Computed values

At the DD-RSH-CAM level, NaCaIrH6 (P4/nmm) shows a calculated minimum vertical band gap of 6.220 eV.

At the rSCAN level, ZrK2Cl4Br2 (I4/m) shows a calculated minimum vertical band gap of 3.766 eV.

At the HSE12s level, C6H8N2O2 (P21/c) (under an applied pressure of 0.5 GPa) shows a calculated minimum vertical band gap of 3.339 eV.

At the DFT-LDA level, AgAlGeS4 (I-4) shows a calculated minimum vertical band gap of 2.143 eV.

At the DSH level, SrGeF (R-3m) (applied [1-100]–[11-20] shear of +6.75%) shows a calculated minimum vertical band gap of 1.022 eV.

According to SCAN, scrutinyite-type stannic oxide (-3% (100) biaxial strain) has a calculated minimum vertical band gap of 2.155 eV. As measured, SnO2 (Pbcn) has a band gap of 3.74 eV (film, optical transmission).

At the DFT (PBEsol) level, gallia (C2/m) shows a calculated minimum vertical band gap of 1.326 eV. In the lab, Ga2O3 (β, C2/m) shows a smallest direct gap of 4.9 eV (ARPES).

At the HSE06+D3 level, Cu3ScAl2Se6 (C2) shows a calculated minimum vertical band gap of 2.483 eV.

At the DFT-LDA level, C4H8I4Sn (P-421c) (at 3 GPa) shows a calculated minimum vertical band gap of 2.633 eV.

According to HSE06 hybrid DFT, Pt2MoSe5Te (Cm) ([010] axis strained uniaxially by +0.75%) has a calculated minimum vertical band gap of 0.483 eV.

At the HSE06+D3 level, skippenite (Bi2Se2Te) (R-3m) (+4.5% biaxial strain in the (11-20) plane) shows a calculated minimum vertical band gap of 1.426 eV, a hole conductivity effective mass (directional harmonic mean) of 0.549 m0, an elastic strain energy of 18.37 meV atom⁻¹ and a direction-averaged in-plane stress σip (positive for tension) of 1.846 GPa. Experiment gives unstrained Bi2Se2Te (alloy, R-3m) a band gap of 0.25 eV (ARPES at 10-80 K).

At the HSE12s level, PbHg3STe3 (Pmm2) shows a calculated minimum vertical band gap of 1.432 eV.

At the r2SCAN meta-GGA level, cadmium mercury zinc selenide (CdHgZn3Se5) (Imm2) (+2% (001) biaxial strain) shows a calculated minimum vertical band gap of 0.937 eV.

At the DD-r2SCANH level, C4H4N2O3 (P-1) (under an applied pressure of 3 GPa) shows a calculated minimum vertical band gap of 5.065 eV.

According to N12-SX, potassium sodium thorium chloride (KNaThCl6) (Cm) (fixed KNaPuCl6 cell) has a calculated minimum vertical band gap of 6.687 eV.

According to DFT-LDA, SrSbAsO6 (P312) (+1.5% shear strain between [1-100] and [0001]) has a calculated minimum vertical band gap of 3.318 eV.

At the HSE06 hybrid DFT level, BaOsGeO6 (P312) (+3.6% shear strain between [1-100] and [11-20]) shows a calculated minimum vertical band gap of 1.566 eV, an elastic strain energy of 3.759 meV atom⁻¹ and a τ of 2.187 GPa.

At the SCAN level, lanthanum bismuth aluminum oxide (LaBiAl2O6) (P-3m1) (fixed LaYAl2O6 cell) shows a calculated minimum vertical band gap of 2.948 eV.

At the CAM-B3LYP level, Sr3GeS (Pm-3m) (fixed Sr3SnS cell) shows a calculated minimum vertical band gap of 1.932 eV.

At the HSE06+D3 level, CH7N7O4 (Pc) ((001) in-plane biaxial strain of +1.5%, no out-of-plane cell relaxation) shows a calculated minimum vertical band gap of 4.082 eV, an elastic strain energy of -0.106 meV atom⁻¹ and a direction-averaged in-plane stress σip (positive for tension) of 0.499 GPa.

According to r2SCANh, CdZn3S4 (I-42m) has a calculated minimum vertical band gap of 2.904 eV. Experiment gives Cd0.25Zn0.75S (alloy, P63mc) a band gap of 3.2 eV (film, optical absorption).

According to DD-r2SCANH, kappa-aluminium oxide has a calculated minimum vertical band gap of 8.878 eV and an optical transition energy (median) of 17.12 eV. As measured, Al2O3 (α, R-3c) has a band gap of 8.8 eV (direct).

According to DFT (PBEsol), barium calcium bismuth bromide (BaCaBiBr) (R-3m) ([1-100] axis strained uniaxially by -1.5%) has a calculated minimum vertical band gap of 1.888 eV.

According to v2-sregTM, cesium sodium gold antimonide (Cs3NaAu2Sb2) (Pm) has a calculated minimum vertical band gap of 1.089 eV.